First-principles data

Within PBEsol, In<sub>2</sub>GaAlP<sub>4</sub> (P3m1) (under an applied pressure of 6 GPa) is found to have a volume of 21.2 Å³/atom.
Within PBEsol, TaW<sub>2</sub>Ti<sub>2</sub> (I4/mmm) is found to have a volume of 16.2 Å³/atom.
Within PBEsol, In<sub>3</sub>Ga<sub>2</sub>P<sub>3</sub>As<sub>2</sub> (Imm2) (under biaxial strain of +1% in the (001) plane) is found to have a volume of 24.5 Å³/atom.
HfRh (P2<sub>1</sub>/m) was studied in MS0, where its volume equals 17.2 Å³/atom. In experiments on HfRh (Pm-3m), the volume is 16.80 Å³/atom (diffraction).